Compound  Symmetry  measured  Theory  Remark  Result
Rb2CsNbS4  I-42m  -  PBEsol  without LO-TO splitting  highest zone-center phonon 423 cm⁻¹
Cr7Ir  I4/mmm  -  r2SCAN  doubtful  density of states within about 0.2 eV of the Fermi level 0.566 states/eV per atom; spin polarisation near the Fermi level 86.68 %; largest spin moment on one atom 2.825 μB
HgZn3S2Te2  R3m  -  r2SCAN  -  lowest optical phonon at the zone centre (negative if imaginary) 18.96 cm⁻¹
MgAg3  Pmmm  MgAg3 (Pm-3m): volume = 17.34 Å³/atom (diffraction)  PBEsol  -  volume 17.1 Å³ per atom